LiCu3 [R-3m]; WC; D(E) averaged from about 0.4 eV below to about 0.4 eV above EF: 0.272 states/eV per atom
YSc2Zn [P4/mmm], neutral Zn vacancy, calculated in a cell of 32 atoms; r²SCAN; mean outward NN displacement Δr around the defect: -0.044 Å; maximum displacement of a host atom from its unrelaxed position: 0.068 Å
NbW3S6Te2 [Cm], neutral S vacancy (site 2 of 6), relative to the pure elements, supercell of 24 atoms; MACE-MPA-0 (machine-learned potential) (remark: doubtful: it includes the strain energy of another functional's geometry); ΔEf: 2.31 eV
PbCd4S3Se2 [C2/m], Mn atom occupying a Cd lattice site (next to 3 S and 3 Se), 1 of 12 replaced; DD-r2SCANH; net spin magnetic moment per cell: 5 μ_B; maximum local spin moment: 4.595 μ_B
Li2CdSiTe2Se2 [C2]; HSE06; θD^el: 205.6 K
K2AuBr5 [I4mm]; PBEsol; cell volume per atom: 32.2 A^3/atom
Ag2Te3 [Immm], (010) surface plane, thickness t = 4.3 Å; PET-OMAD-S (machine-learned potential); specific surface energy: 0.49 J/m2
TaCl4 [C2/m]; r2SCAN+D3(BJ); a-axis length: 11.84 Å; b-axis lattice constant: 6.759 Å; cell parameter along the c axis: 8.194 Å; vs measured: a = 11.898, b = 6.775, c = 8.145 Å (diffraction cell quoted from ICSD 402406, on the paper's own axes)
Sn3P4 [R-3m], (11-20) surface plane, thickness t = 10.2 Å; r2SCAN+D3(BJ)-ATM; E_vac − EF: 4.59 eV
Y2MnSe4 [I4_1/amd]; HSE06; calculated width of the largest electronic gap close to EF: 1.665 eV; calculated E_gap (HOMO-LUMO): 1.665 eV; maximum local spin moment: 4.599 μ_B
In6AlPSb6 [P1], neutral antisite Al on the Sb sublattice (site 4 of 6), calculated in a cell of 28 atoms; r²SCAN; calculated width of the largest electronic gap close to EF: 0.271 eV; calculated E_gap (HOMO-LUMO): 0.000 eV
Sc4Ir7Ge6 [Im-3m]; MS-B86bl; D(E) averaged from about 0.4 eV below to about 0.4 eV above EF: 0.390 states/eV per atom